Calculated properties

| Compound | Space group | System | experiment | Method | Remark | Result |
|---|---|---|---|---|---|---|
| thulium bismuth oxide Tm2BiO2 | I4/mmm, No. 139 | - | - | r2SCAN | 4f levels left out | theoretical band gap 0.00 eV |
| intermetallic NiGaAl2 | Pnma, No. 62 | - | - | r2SCAN, at 300 K with vibrations | - | volume at 300 K with vibrations by r2SCAN 14.65 Å³ per atom |
| TlAgAlOF5 | Imma | - | - | r2SCAN+rVV10, without spin-orbit coupling, over all directions | - | mean electron mass 0.74 m_e |
| B2CTa2 | R-3m, No. 166 | - | - | r2SCAN | - | volume 9.9 Å³/atom |
| Ac2BiO2 | Cmce | temperature: 300, bands: hse06 | - | derived from Boltzmann transport at a constant relaxation time (r2SCAN's bands fitted to HSE06's, with spin-orbit coupling), and from Boltzmann transport with scattering in proportion to the density of states (r2SCAN's bands fitted to HSE06's, with spin-orbit coupling) | - | Seebeck coefficient without doping at 300 K on which both models agree 250 μV/K |
| intermetallic Zr3Nb2Os3 | P6_3/mcm, No. 193 | - | - | PBEsol | - | net moment 0.00 μB/atom |
| Li4Mn2As3 | Imm2 | - | - | r2SCAN | - | volume 18.2 Å³/atom |
| tungsten molybdenum rhenium carbide W3MoRe2C6 | P-6, No. 174 | - | - | r2SCAN | - | energy of formation -0.10 eV/atom |
| magnesium nickel oxide Mg6NiO8 | Fm-3m, No. 225 | - | - | r2SCAN+U | - | lattice thermal conductivity along a at 300 K by the Boltzmann equation in r2SCAN+U 20.51 W/(m K); lattice thermal conductivity along b at 300 K by the Boltzmann equation in r2SCAN+U 20.51 W/(m K); lattice thermal conductivity along c at 300 K by the Boltzmann equation in r2SCAN+U 20.51 W/(m K); lattice thermal conductivity in its best direction at 300 K by the Boltzmann equation in r2SCAN+U 20.51 W/(m K); free path beyond which half of the heat is carried at 300 K by the Boltzmann equation in r2SCAN+U 49.1 nm; mean lattice thermal conductivity with one isotope of each element at 300 K by the Boltzmann equation in r2SCAN+U 21.39 W/(m K) |
| intermetallic YZrPd6 | Fm-3m, No. 225 | - | - | r2SCAN | - | shear modulus 78 GPa; Young's modulus 201 GPa |
| lithium dysprosium niobium oxide LiDy2NbO6 | R3, No. 146 | - | - | r2SCAN | - | shear modulus 50 GPa; Young's modulus 118 GPa |
| molybdenum rhenium carbide Mo3ReC4 | P-6m2, No. 187 | - | - | r2SCAN | - | energy of formation -0.13 eV/atom |
| scandium zirconium sulfide Sc2ZrS5 | C2/m, No. 12 | - | - | first-order quasi-harmonic phonons in HSE06 (with r2SCAN's k-mesh correction) | - | volume at 300 K with vibrations by HSE06 22.87 Å³ per atom; share of the positive part of the expansion at 300 K that modes with a negative Grüneisen parameter cancel, by HSE06 1 % |
| lithium nickel gallium germanide Li2Ni9Ga6Ge2 | R-3m, No. 166 | - | - | r2SCAN | - | phonon-limited resistivity at 300 K along the best direction 6.44 μΩ cm; ratio of the highest to the lowest resistivity by direction 5.66; phonon-limited resistivity at 77 K by Ziman's formula in r2SCAN 2.10 μΩ cm; rise of the phonon-limited resistivity with temperature at 300 K in r2SCAN 0.367 % per K; Drude lifetime of the electrons at 300 K in r2SCAN 16.8 fs; plasma energy in r2SCAN 4.51 eV |
| Mg2N3P | Cmc2_1, No. 36 | - | volume 10.87 Å³/atom (diffraction) | r2SCAN | - | volume 10.8 Å³/atom |
| lanthanum aluminum iodide La4Al3I6 | P-31m, No. 162 | - | - | r2SCAN | - | net moment 0.06 μB/atom |
| palladinite (OPd) | - | - | - | r2SCAN, with independent particles | - | film's extinction coefficient k at 248 nm 0.81; film's refractive index n at 248 nm 2.27 |
| silver magnesium tin telluride Ag2MgSnTe4 | I-4, No. 82 | temperature: 300 | - | Boltzmann equation in PET-MAD, on a structure that the potential relaxed and DFT didn't | - | mean lattice thermal conductivity at 300 K by the Boltzmann equation in a learned potential 1.33 W/(m K); lattice thermal conductivity in its best direction at 300 K by the Boltzmann equation in a learned potential 1.35 W/(m K); lattice thermal conductivity in its worst direction at 300 K by the Boltzmann equation in a learned potential 1.29 W/(m K); ratio of the best direction's lattice thermal conductivity to the worst's at 300 K by the Boltzmann equation in a learned potential 1.04; mean lattice thermal conductivity with one isotope of each element at 300 K by the Boltzmann equation in a learned potential 1.34 W/(m K); mean width of the phonons, as a share of their frequency, at 300 K by the Boltzmann equation in a learned potential 3.78 % |
| MgP2 | I4122 | - | - | r2SCAN | - | shear modulus 25 GPa; Young's modulus 63 GPa |
| AlF6NOZn | C2/m, No. 12 | (0 0 1) facet | - | r2SCAN+rVV10 | - | surface energy 0.52 J/m2 |
| Cr2H3NaO10Zn2 | C2/m, No. 12 | - | - | r2SCAN+rVV10 | - | net moment 0.00 μB/atom |
| yttrium niobium molybdenum oxide Y5NbMo2O16 | P2/c, No. 13 | - | - | PBEsol | - | volume 12.3 Å³/atom |
| Ta3B2C | Cmmm | - | - | r2SCAN | - | volume 11.4 Å³/atom |
| TmCuZnS3 | R3m | - | - | r2SCAN+rVV10 | - | shear modulus 38 GPa; Young's modulus 100 GPa |
| ClCu3S3Zn | R3m, No. 160 | - | - | r2SCAN, from the optical spectrum | - | plasma energy of the free electrons 3.21 eV |
| lithium molybdenum oxide Li4MoO5 | I4, No. 79 | - | - | r2SCAN+U, harmonic | - | lowest optical phonon at Γ (negative if imaginary) by r2SCAN+U 209 cm⁻¹; highest phonon at Γ without the LO shift by r2SCAN+U 781 cm⁻¹; lowest phonon among the waves that double the cell (negative if imaginary) by r2SCAN+U 95 cm⁻¹; top of the phonon spectrum by r2SCAN+U 869 cm⁻¹; mean phonon frequency by r2SCAN+U 392 cm⁻¹; ratio of the lowest phonon gap's upper edge to its lower (1 if there is no gap) by r2SCAN+U 1.1 |
| intermetallic Ac2MgCd3Al4 | P-4m2, No. 115 | spin-orbit: if heavy | - | Ziman's formula (on r2SCAN's electron-phonon coupling, with PBEsol's spin-orbit correction) | - | rise of the phonon-limited resistivity with temperature at 300 K in r2SCAN, with any correction for spin-orbit coupling 0.364 % per K |
| vanadium tungsten oxide V2WO6 | P4_2/mnm, No. 136 | - | - | Boltzmann equation in r2SCAN+U | - | share of the lattice thermal conductivity that is tunnelling between modes at 300 K by the Boltzmann equation in r2SCAN+U 5.60 %; mean width of the phonons, as a share of their frequency, at 300 K by the Boltzmann equation in r2SCAN+U 1.88 % |
| InSn2Cl5 | I4/mcm | - | - | HSE06 | - | theoretical least direct gap 3.51 eV; theoretical band gap with spin-orbit coupling 3.43 eV |
| As6Si12W | P-1, No. 2 | - | - | r2SCAN | - | bulk modulus 64 GPa |
| tantalum carbide Ta3C2 | R-3c, No. 167 | - | - | r2SCAN | - | density 14.73 g/cm³; energy above competing phases 61 meV/atom; cohesive energy 8.42 eV/atom; states at Fermi level 0.50 per eV per atom |
| intermetallic PdAu3Be3 | R3c, No. 161 | - | - | PBEsol | - | density 13.00 g/cm³; energy above competing phases 123 meV/atom; states at Fermi level 0.28 per eV per atom |